r²SCAN predicts that B2 CoFe (+1.5% biaxial strain in the (110) plane) has an electronic density of states near the Fermi level (within about 0.2 eV) of 0.326 states/eV per atom, a mean Fermi velocity ⟨vF⟩ of 6.819 10⁵ m/s, an electron spin polarization in an energy window around EF of -19.97 %, a maximum site-projected spin moment of 3.119 μB, a local orbital moment on the most magnetic species of 0.045 μB and a strain energy Es of 6.381 meV per atom. As measured, unstrained CoFe (ordered CsCl type, Pm-3m) has an ordered moment of 3.05 μB (for Fe, approximate). GGA-PBEsol predicts that Ag7Au2 in I4/mmm (remark: doubtful) has an electronic density of states near the Fermi level (within about 0.2 eV) of 0.233 states/eV per atom. GGA-PBEsol gives Np2Pd2In in No. 127 (remark: not the ground state) an electronic density of states near the Fermi level (within about 0.2 eV) of 3.415 states/eV per atom, an electron spin polarization in an energy window around EF of 84.38 %, a Hill shear modulus of 25.88 GPa, an E_VRH of 71.79 GPa, a C11 of 134.8 GPa and a C12 of 77.56 GPa. WC predicts that CrNi5 in P4/mmm has an electronic density of states near the Fermi level (within about 0.2 eV) of 1.531 states/eV per atom, an electron spin polarization in an energy window around EF of -48.01 % and a maximum site-projected spin moment of 0.627 μB. MS1 predicts that L21 TiFe2Ga (remark: doubtful: the cells may differ in a second way, such as a distortion that only some of them made, so their differences needn't come from the stated change) has an electronic density of states near the Fermi level (within about 0.2 eV) of 0.995 states/eV per atom. SCAN gives RuPdGe2Si2 in No. 166 an electronic density of states near the Fermi level (within about 0.2 eV) of 0.395 states/eV per atom. LAK gives V3Pt in No. 221 an electronic density of states near the Fermi level (within about 0.2 eV) of 1.492 states/eV per atom and a mean Fermi velocity ⟨vF⟩ of 2.745 10⁵ m/s. GGA-PBEsol gives V3MnIr4 in No. 65 an electronic density of states near the Fermi level (within about 0.2 eV) of 0.872 states/eV per atom, an electron spin polarization in an energy window around EF of -4.54 % and a maximum site-projected spin moment of 1.759 μB. r2SCAN+rVV10 predicts that Fe4PtPd in No. 216 (+2% uniaxial strain along [001], other dimensions held) has an electronic density of states near the Fermi level (within about 0.2 eV) of 0.484 states/eV per atom, an electron spin polarization in an energy window around EF of -53.20 %, a maximum site-projected spin moment of 2.868 μB, a strain energy Es of 4.228 meV per atom and a uniaxial stress (tension positive) of 5.237 GPa. N12 gives AlZrSc5Sn in No. 38 (on the lattice of MgZrSc5Sn) an electronic density of states near the Fermi level (within about 0.2 eV) of 1.715 states/eV per atom. r²SCAN gives CuPdCo2O4 in No. 10 an electronic density of states near the Fermi level (within about 0.2 eV) of 0.254 states/eV per atom. DFT-LDA gives Cu5Zn4In in No. 123 (-0.8% uniaxial strain along [110]) an electronic density of states near the Fermi level (within about 0.2 eV) of 0.222 states/eV per atom. r²SCAN gives SrCaMg4Cu4 in P-1 an electronic density of states near the Fermi level (within about 0.2 eV) of 0.445 states/eV per atom. WC gives Pt3In in I4/mmm (+1.6% uniaxial strain along [110]) an electronic density of states near the Fermi level (within about 0.2 eV) of 0.899 states/eV per atom and a mean Fermi velocity ⟨vF⟩ of 3.261 10⁵ m/s. r²SCAN predicts that AgCu8 in No. 148 has an electronic density of states near the Fermi level (within about 0.2 eV) of 0.286 states/eV per atom and a relative energy E_rel (reference: I4/mmm structure) of 11.73 meV per atom. HSE predicts that Ti2NiAl3 in No. 166 (on the lattice of Hf2NiAl3) has an electronic density of states near the Fermi level (within about 0.2 eV) of 0.344 states/eV per atom, an electron spin polarization in an energy window around EF of -35.83 %, a Hill shear modulus of 72.20 GPa, an E_VRH of 170.2 GPa, a C11 of 190.6 GPa and a C12 of 41.10 GPa. r2SCAN+D4+SOC gives Sr4AuZn3 in No. 25 (-2% biaxial strain in the (001) plane) an electronic density of states near the Fermi level (within about 0.2 eV) of 0.716 states/eV per atom. r²SCAN gives Tl in No. 229 an electronic density of states near the Fermi level (within about 0.2 eV) of 0.459 states/eV per atom, a mean Fermi velocity ⟨vF⟩ of 12.55 10⁵ m/s, a Hill shear modulus of 6.30 GPa, an E_VRH of 17.72 GPa, a C11 of 36.31 GPa and a C12 of 29.29 GPa. In experiments on it, the C11 is 43 GPa (at 523 K, by inelastic neutron scattering) and the C12 is 39 GPa (at 523 K, by inelastic neutron scattering). In experiments on Tl (P63/mmc), the shear modulus is 2.67 GPa and the Young's modulus is 8.27 GPa. v2-sregTM predicts that PdTe5 in C2/m (-2% biaxial strain in the (001) plane) has an electronic density of states near the Fermi level (within about 0.2 eV) of 0.188 states/eV per atom. r²SCAN gives RuAlO3 in No. 148 an electronic density of states near the Fermi level (within about 0.2 eV) of 0.297 states/eV per atom, an electron spin polarization in an energy window around EF of -99.99 % and a maximum site-projected spin moment of 0.878 μB. vdW-DF-cx predicts that TiBrI2 in No. 40 (+1% uniaxial strain along [010]) (remark: doubtful: the k-mesh, or the interpolation on it, may be too coarse) has an electronic density of states near the Fermi level (within about 0.2 eV) of 1.189 states/eV per atom, an electron spin polarization in an energy window around EF of 83.52 % and a maximum site-projected spin moment of 0.455 μB. HSE predicts that BaIn6Sn2 in No. 123 (remark: doubtful) has an electronic density of states near the Fermi level (within about 0.2 eV) of 0.578 states/eV per atom. DFT-LDA predicts that PuPt2 in No. 227 (remark: doubtful: the average over energy may be far from the value at the Fermi level itself, and can even change the other way) has an electronic density of states near the Fermi level (within about 0.2 eV) of 2.612 states/eV per atom. DFT-LDA gives Ni3Ir4 in I4/mmm an electronic density of states near the Fermi level (within about 0.2 eV) of 1.434 states/eV per atom.